Calculated properties

We ran hybrid DFT (HSE06) on NbBr5 (space group P-1) and found that its calculated minimum direct band gap is 2.72 eV.
In experiments on B4C (R-3m), the shear modulus is 185 GPa (ceramic, density 2.50 g/cm3, ultrasonic velocity), the Young's modulus is 450 GPa (technical ceramic) and the Poisson's ratio is 0.21 (reinforcement particles). We ran r2SCAN+D3 on rhombohedral B4C and found that its isotropic shear modulus is 190 GPa, its isotropic Young's modulus is 449 GPa, its Poisson's ratio of a randomly oriented polycrystal is 0.183, its C11 is 528 GPa, its C12 is 115 GPa and its C13 is 72.4 GPa.
Measurements on TlPbI3 (Cmcm) find a band gap of 2.3 eV. We ran QSGW with the vertex on TlPbI3 (space group Cmcm) (on the r2SCAN+rVV10 structure) and found that its calculated band-gap energy is 3.6 eV.
Measurements on Ni2NbGa (Fm-3m) find a = 5.958 Å (Cu2MnAl type). When Heusler Ni2NbGa (space group Fm-3m, no. 225) is calculated with OFR2, the a-axis length is 5.923 angstrom.
We ran hybrid DFT (HSE06) on C14 YOs2 (space group P63/mmc) and found that its atomic volume is 18 A^3/atom.
When SrS (Fm-3m) is measured, the electronic permittivity is 4.4 (rock-salt). We ran DFT (LDA) on rock-salt SrS (space group Fm-3m) and found that its high-frequency dielectric constant ε_∞ is 4.99.
We ran DFT (LDA) on EuOs4Sb12 (space group Im-3, no. 204) and found that its Eu spin moment is 6.76 μB and its Os spin moment is 0.06 μB.
In experiments on Mn3Sn (P63/mmc), the ordered moment is 3 μB (for Mn, by neutron diffraction). We ran vdW-DF-cx on Mn3Sn (space group P6_3/mmc, no. 194) and found that its Mn spin moment is 2.38 μB.